Simulation summary

rhombohedral GaAlO3 (R3c, rhombohedral) was studied in DD-RSH-CAM with spin-orbit coupling, where its calculated band gap equals 7.5 eV. Experiment gives GaAlO3 (alloy, R-3c) a band gap of 6.45 eV (film, XPS energy-loss onset).

Within r2SCAN+rVV10, tetragonal Ba4AgSc2O7Br2 (I4mm, tetragonal) is found to have a mean surface energy of the equilibrium shape of 0.45 J/m², a share of the equilibrium shape on its main form of face of 68 %, a flatness of the equilibrium shape of 4.01, an elongation of the equilibrium shape of 1, a sphericity of the equilibrium shape of 0.67 and a formation energy of a 5 nm particle of -2.797 eV per atom.

Within HSE06 hybrid DFT, Cs3CuSi4 (P-4m2) is found to have a volume of 35 Å³ per atom.

monoclinic YCuO2 (P21/m, monoclinic) was studied in r2SCAN+U, where its mean surface energy of the equilibrium shape equals 0.69 J/m², its share of the equilibrium shape on its main form of face equals 56 %, its flatness of the equilibrium shape equals 2.36, its elongation of the equilibrium shape equals 1.47, its sphericity of the equilibrium shape equals 0.75 and its formation energy of a 5 nm particle equals -2.514 eV per atom.

Within r2SCAN+rVV10, orthorhombic Tl8RuP7O16F16 (Amm2, orthorhombic) is found to have a volume of 17 Å³ per atom.

A (001)-oriented surface of orthorhombic ThGe2 (Cmcm, orthorhombic) was studied in r2SCAN meta-GGA, where its surface energy equals 1.0 J/m².

Ba3Y2MoO9 (Immm) was studied in r2SCAN meta-GGA, where its volume equals 16 Å³ per atom.

trigonal Co3GeSi5 (P3m1, trigonal) was studied in r2SCAN meta-GGA, where its magnetic moment equals 0.0 μB per atom.

Within r2SCAN meta-GGA, LaPdIn (P-62m) is found to have a density of 8.23 g/cm³, an energy above competing phases of -45 meV/atom, a cohesive energy of 4.36 eV/atom and a states at Fermi level of 0.91 per eV per atom.

Within r2SCAN meta-GGA, a (010)-oriented surface of orthorhombic BiTaO4 (Pnna, orthorhombic) is found to have a semilocal electron affinity of 1.66 eV and a semilocal ionisation energy of 5.26 eV.

Within r2SCAN meta-GGA, Mg3Pt4Au2Ga2Bi (I4/mmm) is found to have a shear modulus of 38 GPa and a Young's modulus of 102 GPa.

Within HSE06 hybrid DFT, monoclinic BaPbCo2Fe2F12 (Cc, monoclinic) is found to have a calculated band gap of 3.5 eV.

Within r2SCAN meta-GGA, trigonal YZn2AuO4 (P-3m1, trigonal) is found to have a formation energy of -2.0 eV per atom.

cubic Sr2BiI (Fd-3m, cubic) was studied in r2SCAN+rVV10, where its volume equals 40 Å³ per atom.

MAX-phase Ti2AlN was studied in r2SCAN meta-GGA, where its formation energy equals -1.3 eV per atom.

Within r2SCAN meta-GGA, a (110)-oriented surface of cubic CoGe is found to have an adsorption energy of whole H2 in r2SCAN of -0.13 eV.

Within r2SCAN meta-GGA, orthorhombic Ag2Pd2O7 (Pmmm, orthorhombic) is found to have a formation energy of -0.2 eV per atom.

rhombohedral RbTe2Se (R3m, rhombohedral) was studied in r2SCAN+rVV10, where its formation energy equals -0.4 eV per atom.

Na2TiN2 (C2/c) was studied in r2SCAN meta-GGA, where its volume equals 15 Å³ per atom.

Within r2SCAN meta-GGA, cubic double perovskite Ba2MgWO6 is found to have a hole self-trapping energy of 0.46 eV and a depth of the self-trapped hole's level of 1.61 eV.

Within r2SCAN meta-GGA, MgCu2-type LaAl2 is found to have a shear modulus of 48 GPa and a Young's modulus of 118 GPa.

tetragonal PbIn4Te3 (I4/mcm, tetragonal) was studied in r2SCAN+rVV10, where its bulk modulus equals 33 GPa.

Y3Cu3Sb4 (I-43d) was studied in evGW0, where its calculated band gap equals 0.8 eV.

diamond-cubic Ge (Fd-3m, cubic) was studied in r2SCANh, where its formation energy equals 0.0 eV per atom.

tetragonal TiVO4 (P42/m, tetragonal) was studied in r2SCAN meta-GGA, where its volume equals 12 Å³ per atom.

Within r2SCAN+rVV10, hexagonal KAc2Te3 (P63/mmc, hexagonal) is found to have a magnetic moment of 0.0 μB per atom.

Within r2SCAN meta-GGA, rutile-type RuO2 is found to have a magnetic moment of 0.0 μB per atom.

A (105)-oriented surface of tetragonal Sr29La2O32 (I4/mmm, tetragonal) was studied in r2SCAN meta-GGA, where its surface energy equals 0.9 J/m².

Within r2SCAN meta-GGA, monoclinic SrTi3O7 (C2/c, monoclinic) is found to have a formation energy of -3.4 eV per atom.

The (211) surface of NaGaSe2 (I-42d) was studied in r2SCAN+rVV10, where its surface energy equals 0.5 J/m².

trigonal Bi2ScZr4N4 (P-3m1, trigonal) was studied in r2SCAN meta-GGA, where its formation energy equals -1.5 eV per atom.

A (100)-oriented surface of monoclinic MgZnSnIrSbO8 (P21, monoclinic) (slab: large) was studied in the study of adsorption in HSE06 (starting from r2SCAN's structures), where its adsorption energy of OH by HSE06 equals 1.36 eV.